Calculated properties

Calculations on the (100) surface of CdZn2Te3 (Imm2) with r2SCAN+rVV10 yield an ionization energy of 5.44 eV.
With DFT-HSE06, we obtain for Ba1 F8 Pb1 Sr2 (I4/mmm, no. 139) a calculated band gap E_g of 6.78 eV.
Calculations on Cd1 Pt1 Sr1 (Pnma, no. 62) with r2SCAN+rVV10 yield a bulk modulus K of 71 GPa.
With DFT-r2SCAN, we obtain for In3Te4 (R-3m) (remark: on (0001)) a potential of zero charge (r2SCAN) of 0.35 V and a r²SCAN electrical double-layer capacitance of 10.9 μF/cm².
Calculations on LiBeAs (P4/nmm) with DFT-r2SCAN yield a formation energy from the elements of -0.58 eV per atom.
With r2SCAN for the defects, against the other code's G0W0 band edges, we obtain for Hf3 O12 Sr4 Ti1 (P-1, no. 2) a Fermi-level limit for hole doping measured upward from the one-shot GW valence band top of 1.57 eV.
Calculations on tristrontium aluminate (Sr3Al2O6) (R-3m, no. 166) with r2SCAN+rVV10 yield an average electron effective mass of 0.43 m_e.
Calculations on the (010) facet of Co1 Nb5 (Cmmm, no. 65) with DFT-r2SCAN (remark: on the NbCo side of (010), O next to Co and Nb, H to Co) yield a dissociative chemisorption energy of H2O with fragments on neighbouring sites at the r²SCAN level of -2.66 eV.
Calculations on Na4TeO5 (P-1) with DFT-HSE06 yield a calculated E_g^dir of 4.29 eV and a calculated fundamental gap including spin–orbit effects of 4.15 eV.
With r2SCAN, against HSE06's band edges, we obtain for Y-site Mg in scheelite-type yttrium orthovanadate a donor depth below E_c of 3.46 eV, an acceptor level position above E_v of 0.94 eV and a distance of the deepest charge transition level from the closer band edge of 0.94 eV.
Calculations on Sb2 Se2 Te1 (R-3m, no. 166) with the study of doping limits (r2SCAN+rVV10, against HSE06's band edges) yield a depth of the n-type pinning level below the bottom of the conduction band of 0.366 eV and a p-type Fermi-level pinning energy above the valence-band maximum of -0.16 eV.
Calculations on Nb1 P1 Ru1 (Pnma, no. 62) with r2SCAN+rVV10 yield a total magnetic moment per atom of 0.00 Bohr magnetons per atom.
Calculations on interstitial S in In5 Sb3 Sn1 Te1 (P1, no. 1) with the study of a defect (r2SCAN+rVV10, against HSE06's band edges) yield a defect formation enthalpy at mid-gap E_F under the growth conditions most favourable to the defect of 1.89 eV and an interstitial E_f at E_F = E_g/2 (elemental chemical potential) of 0.43 eV.
With DFT-r2SCAN, we obtain for YMgZn (P-62m) a formation energy from the elements of -0.32 eV per atom.
With HSE06+MBD-FI (on r2SCAN+rVV10's structures), we obtain for Bi2 O1 Se2 (P4/nmm, no. 129) (scheme: MBD-FI, parts: layers) an exfoliation energy at the HSE06+MBD-FI level of 28.0 meV/Å^2.
Calculations on ordered inverse spinel manganese orthotitanate (gap: HSE06, wavelength: 589, thickness: 500) with an independent-particle absorption spectrum (r2SCAN+U, shifted to HSE06's gap) yield a calculated optical absorption edge minus bandgap of 0.29 eV, a n(589 nm) of 2.25 and a birefringence (λ = 589 nm) of 0.024.
With a hydrogen-like model (on r2SCAN+rVV10's band mass), we obtain for Hg on Sb's site in ScSb3Te6 (R-3m) (remark: a hydrogen-like estimate) an acceptor level position above E_v of 0.00 eV and a distance of the deepest charge transition level from the closer band edge of 0.00 eV.
Calculations on Sn2SeS (Pmn21) with r2SCAN+rVV10 yield a crystallographic density D_x of 5.59 g/cm³, an energy above the convex hull of competing phases of 5 meV/atom and an E_coh of 3.67 eV per atom.
Calculations on Ca2Ni7P4 (Pmn21) with DFT-r2SCAN yield a V/N of 13.2 A^3/atom. In the lab, Ca2Ni7P4 (Pmn21) shows a volume of 13.61 Å³/atom (diffraction).
With DFT-HSE06, we obtain for Cu1 In5 Se8 (P-42m, no. 111) a calculated band gap E_g of 1.12 eV. When Cu1 In5 Se8 (P-42m) is measured, the band gap is 1.32 eV (film).
With DFT-r2SCAN, we obtain for indium fluoride (InF3) (Cmcm, no. 63) a formation energy from the elements of -2.79 eV per atom. As measured, InF3 (R-3c) has a formation enthalpy of -1189.9 kJ/mol (298 K).
Calculations on Sr24ZnIr7O48 (P-1) with DFT-r2SCAN yield a bulk modulus K of 100 GPa.
Calculations on In1 Sc1 Te3 (R-3m, no. 166) with r2SCAN+rVV10 yield a crystallographic density D_x of 5.36 g/cm³ and an E_coh of 3.77 eV per atom.
With DFT-r2SCAN, we obtain for CdSiP2 (I-42d) a modulus of elasticity in shear of 43 GPa and a Young modulus of 109 GPa.
With DFT-r2SCAN, we obtain for the (001) facet of praseodymium scandate (PrScO3) (Pnma, no. 62) an E_surf of 1.46 J/m2.
With r2SCAN+rVV10, we obtain for Cu1 Ga2 In2 P1 Sb2 Te2 (I-4m2, no. 119) a total magnetic moment per atom of 0.00 Bohr magnetons per atom.
With r2SCAN+rVV10, we obtain for Ba3PdAs2 (Pnma) a modulus of elasticity in shear of 20 GPa and a Young modulus of 50 GPa.
With DFT-r2SCAN, we obtain for Na2BrCl (P4/mmm) a total magnetic moment per atom of 0.00 Bohr magnetons per atom.
With r2SCAN+rVV10, we obtain for Hg1 La12 Ni6 (Im-3, no. 204) a crystallographic density D_x of 7.16 g/cm³, an energy above the convex hull of competing phases of -16 meV/atom, an E_coh of 4.53 eV per atom and a density of states at the Fermi level of 0.91 per eV per atom.
With r2SCAN+rVV10, we obtain for the (011) surface of Ag2MgSnS4 (Pc) an E_surf of 0.46 J/m2.
With r2SCAN+rVV10, we obtain for O9 Sr1 V4 (P4/n, no. 85) a bulk modulus K of 54 GPa.
With r2SCAN+rVV10, we obtain for Ag1 Rh2 Zn3 (Cmmm, no. 65) (remark: 52% if the elements aren't told apart) a surface area fraction of the dominant form on the equilibrium crystal shape of 36 %.